Computed values

crystal & space group & observed & method & remark & result \\
\hline
RaCuScSe3 & Cmcm & - & HSE06 & - & volume per atom 25 Å³ per atom \\
OsO2 & C2/m & OsO2 (P42/mnm): density 11.37 g/cm³ (294.55 K, brown form) & PBEsol & - & volumetric mass density 11.86 g/cm³; electronic density of states at the Fermi level N(E$_{F}$) 0.71 per eV per atom \\
double perovskite Ca$_{2}$FeOsO$_{6}$ & - & - & PBE & - & largest atom-resolved magnetic moment 3.54 μB; J$_{s}$ 0.20 T; energy by which FM order is favored over the best competing order 13 meV per magnetic atom \\
CoFeO(AsO$_{4}$) & No. 15 & - & r2SCAN+U & - & maximal altermagnetic spin-splitting energy 0.49 eV; average altermagnetic (AM) splitting of opposite-spin bands 0.073 eV; energy by which the lowest altermagnetic ordering is favored over its best non-AM competitor 50.5 meV per magnetic atom \\
AgTaSe3 & Pnma & - & r2SCAN+rVV10 & - & theoretical electronic band gap 0.2 eV \\
NaMnF$_{4}$ (sodium manganese fluoride) & No. 14 & - & r2SCAN+rVV10 & - & volumetric mass density 3.56 g/cm³; cohesion energy 4.33 eV per atom \\
PrBi$_{2}$O$_{4}$Br & No. 123 & - & HSE06 & 4f levels left out & theoretical minimum vertical gap between the valence and conduction bands 2.75 eV \\
Na$_{2}$ZnS$_{2}$ (sodium zinc sulfide) & No. 115 & - & r2SCAN & - & volumetric mass density 3.01 g/cm³; energy relative to the most stable decomposition products 66 meV/atom; cohesion energy 3.02 eV per atom \\
Ba4Nb2O9 & P-3m1 & - & r2SCAN & - & total magnetic moment per atom 0.0 Bohr magnetons per atom \\
UO3 & Pm-3m & volume 18.06 Å³/atom (diffraction) & r2SCAN & - & volume per atom 18 Å³ per atom \\
MnV$_{2}$O$_{5}$ (manganese vanadium oxide) & No. 9 & - & r2SCAN+U & - & volumetric mass density 4.68 g/cm³; energy relative to the most stable decomposition products 38 meV/atom \\
Tl$_{5}$O$_{4}$F$_{2}$ & No. 12 & - & r2SCAN+rVV10 & - & total magnetic moment per atom 0.0 Bohr magnetons per atom \\
lead(IV) sulfide & No. 140 & - & r2SCAN & - & total magnetic moment per atom 0.0 Bohr magnetons per atom \\
K$_{2}$CrO$_{2}$ (potassium chromium oxide) & No. 71 & - & r2SCAN & - & theoretical electronic band gap 1.2 eV \\
Mn3V2S8 & P-3m1 & - & PBE & - & largest atom-resolved magnetic moment 2.41 μB; J$_{s}$ 0.44 T; magnitude of the spin polarisation P at the Fermi energy 48 % \\
diiron nitride & No. 2 & Fe2N (Pbcn): ordered moment 0.06 μB (for Fe, average moment per Fe); Fe2N (ζ, Pbcn): saturation moment per atom 0.033 μB & r2SCAN & - & largest atom-resolved magnetic moment 2.90 μB; J$_{s}$ 1.19 T; magnitude of the spin polarisation P at the Fermi energy 33 %; energy by which FM order is favored over the best competing order -45.8 meV per magnetic atom \\
EuBO3 & P212121 & - & PBEsol & - & energy to promote an f electron to empty band states (Hubbard-I limit) 8.4 eV \\
GdPd2Si & Pnma & - & PBE & - & largest atom-resolved magnetic moment 6.96 μB; J$_{s}$ 1.14 T; magnitude of the spin polarisation P at the Fermi energy 9 %; energy by which FM order is favored over the best competing order 0.0 meV per magnetic atom \\
(SeO$_{2}$)(Cl$_{2}$)$_{2}$ & No. 43 & - & r2SCAN+D4 & - & volume per atom 24 Å³ per atom \\
TlAgCdSe2 & P2/m & - & r2SCAN+rVV10 & - & bulk modulus K 41 GPa \\
RbTl$_{4}$Cl$_{5}$ (rubidium thallium chloride) & No. 166 & - & r2SCAN+rVV10 & - & volumetric mass density 6.48 g/cm³; energy relative to the most stable decomposition products 1 meV/atom; cohesion energy 3.11 eV per atom \\
AgGaTe2 & I-42d & volume 29.51 Å³/atom (diffraction) & the RPA on the volume (on PBEsol's orbitals) & - & V$_{0}$ (RPA) 30.20 Å³ per atom \\
TaW2Ni & P4/nmm & - & PBE & - & theoretical electronic band gap 0.0 eV \\
ordered Ba$_{0.5}$Sr$_{0.5}$TaO$_{3}$ & No. 225 & - & r2SCAN & - & total magnetic moment per atom 0.0 Bohr magnetons per atom \\